Task: estimate the r2SCAN+D3(BJ) result for C substituting for Si in 1T-SiTe2 [P-3m1] (on 1 of 9 sublattice sites).
Answer: ΔE_sub 3.5 eV

Task: estimate the HSE06 result for orthorhombic MoW2HfSi7As [Amm2] (short dopant–dopant distance) (remark: doubtful: it includes the strain energy of another functional's geometry).
Answer: pair association energy (negative favors association) 0.040 eV

Q: What does HSE06 give for tetragonal Pt3CoFe4 [I4/mmm] (remark: doubtful: it includes the strain energy of another functional's geometry)?
A: The enthalpy of formation is -0.5 eV/atom.

Task: estimate the HSE06 result for a neutral Ru-on-Y antisite in LaYRu4 [F-43m] (24-atom cell).
Answer: density of states N(E) averaged over approximately E_F ± 0.4 eV 0.988 states/eV per atom

Q: What does r2SCAN give for B substituting for Ge in chalcopyrite ZnGeAs2 [I-42d] (1 in 8)?
A: The computed maximum bandgap in the neighbourhood of the Fermi energy is 0.826 eV and the computed HOMO-LUMO energy gap ΔE_HL is 0.000 eV.
In the lab, undoped ZnGeAs2 (chalcopyrite, I-42d) shows a band gap of 1.15 eV (300 K).

Q: What does N12 give for V substituting for Sn in Cu2CoSnSe4 [I-42m] (1 in 4)?
A: The ΔE_sub is 0.3 eV.

Task: estimate the PET-OMAD-S (machine-learned potential) result for monoclinic AlScGaIn3P6 [C2].
Answer: enthalpy of formation -0.4 eV/atom

Task: estimate the r2SCAN+D3(BJ) result for a sheet of Hf2TaS4Se2 [C2/m] (1 layer).
Answer: enthalpy of formation -1.4 eV/atom

Task: estimate the r2SCAN result for the (11-20) facet of rhombohedral Sc3C [R-3m] (film thickness 9.8 Å).
Answer: mean nearest-neighbour (NN) spacing 2.394 angstrom, extent of the slab's atomic coordinates along the surface normal 8.194 angstrom and shortest nearest-neighbor distance 2.107 angstrom

Task: estimate the HSE06 result for a thin (101)-oriented layer of PdPt4Fe (~11 Å thick, outermost Pt replaced by Co).
Answer: density of states N(E) averaged over approximately E_F ± 0.2 eV 0.395 states/eV per atom, spin polarization near the Fermi level -33.36 % and maximum spin magnetic moment on a single atom 3.532 μ_B

Task: estimate the PBEsol result for monoclinic V5S8 [C2/m] (remark: doubtful: the moment doesn't fit the electron count, so bands are partly filled on this k-mesh).
Answer: density of states N(E) averaged over approximately E_F ± 0.4 eV 0.662 states/eV per atom, spin polarization near the Fermi level 18.43 % and maximum spin magnetic moment on a single atom 1.361 μ_B
Experiment gives V5S8 (C2/m) an ordered moment of 1.5 μB (for V, neutron diffraction).

Q: What does optB88-vdW give for the (010) surface of Ag2Cu3In [Cm] (4.6 Å film) (remark: doubtful: it includes the strain energy of another functional's geometry)?
A: The E_surf is 1.3 J/m^2.

Task: estimate the PBEsol result for rhombohedral Zn2RbBO3Cl2 [R32].
Answer: C13 19.00 GPa, C33 26.82 GPa, C44 7.36 GPa and Hill-averaged Poisson ratio 0.312

Task: estimate the PBEsol result for rhombohedral Sn2Pb2MgS5 [R3m].
Answer: density of states N(E) averaged over approximately E_F ± 0.2 eV 0.024 states/eV per atom

Task: estimate the HSE06 result for the (010) facet of orthorhombic ZrCa2O4 [Pbam] (film thickness 19.6 Å).
Answer: computed smallest direct gap 4.650 eV

Task: estimate the PBEsol result for tetragonal RhCuSrSb2 [P4/nmm].
Answer: softest optical mode frequency at q = 0 (negative if unstable) 19.25 cm-1

Q: What does r2SCAN give for a neutral Sn antisite on the Si site (site 4 of 4) in monoclinic Sn3Si4 [C2/m] (periodic cell with 42 atoms)?
A: The density of states N(E) averaged over approximately E_F ± 0.4 eV is 0.027 states/eV per atom.

Q: What does r2SCAN+D3(BJ) give for a sheet of TaPtSe5 [Cmcm] (1 layer) (remark: doubtful)?
A: The density of states N(E) averaged over approximately E_F ± 0.2 eV is 0.223 states/eV per atom.

Task: estimate the r2SCAN result for a thin (100)-oriented layer of MoTa7 (film thickness ~9 Å, {110}-oriented with respect to the parent cubic axes, Cr in place of the outermost Mo).
Answer: computed bandgap 0.0 eV

Q: What does PET-OMAD-S (machine-learned potential) give for the (010) facet of monoclinic Ga4NP2As [Cm] (film thickness 5.6 Å)?
A: The E_surf is 0.8 J/m^2.

Q: What does LDA give for the (101) surface of Ge2Si [I41/amd] (11.6 Å film, hydrogen-capped)?
A: The E_vac − E_VBM is 4.5 eV.

Q: What does HSEsol give for orthorhombic IrNb8 [Fmmm]?
A: The computed bandgap is 0.0 eV.

Q: What does r2SCAN give for monoclinic SnPb4Se2Te3 [C2/m]?
A: The computed bandgap is 0.6 eV.

Task: estimate the HSE06+D3 result for a sheet of LiTlCl4 [C2/m] (2 layers).
Answer: mean nearest-neighbour (NN) spacing 2.492 angstrom, geometric thickness (center to center of the outermost atoms) 8.937 angstrom and average layer spacing d_avg 5.982 angstrom

Q: What does PBEsol give for the (010) facet of orthorhombic Zn5PtY6 [Cmmm] (film thickness 22.3 Å)?
A: The E_surf is 1.2 J/m^2.

Task: estimate the r2SCAN result for In substituting for Ru in tetragonal CoIrRu [I4mm] (on 1 of 9 sublattice sites).
Answer: ΔE_sub 0.3 eV

Task: estimate the B1WC result for a neutral At antisite on the Sr site in rhombohedral Sr2PAt [R-3m] (periodic cell with 28 atoms) (remark: doubtful).
Answer: computed maximum bandgap in the neighbourhood of the Fermi energy 0.906 eV and computed HOMO-LUMO energy gap ΔE_HL 0.906 eV

Task: estimate the PBEsol result for hexagonal ZnAu3 [P-6m2].
Answer: softest optical mode frequency at q = 0 (negative if unstable) 41.57 cm-1

Task: estimate the HSE06 result for the (110) surface of RuRhAlSi [F-43m] (10.4 Å film).
Answer: density of states N(E) averaged over approximately E_F ± 0.2 eV 0.308 states/eV per atom

Q: What does LDA give for the (001) facet of monoclinic Au3O4 [P2_1/c] (film thickness 8.1 Å) (remark: doubtful: it includes the strain energy of another functional's geometry)?
A: The E_surf is 1.6 J/m^2.

Q: What does r2SCAN give for orthorhombic AuVTi2 [Ama2]?
A: The computed bandgap is 0.0 eV.

Q: What does r2SCAN give for a neutral Sr vacancy in tetragonal InZn3Pd4Sr2 [P-4m2] (periodic cell with 30 atoms)?
A: The density of states N(E) averaged over approximately E_F ± 0.4 eV is 0.352 states/eV per atom.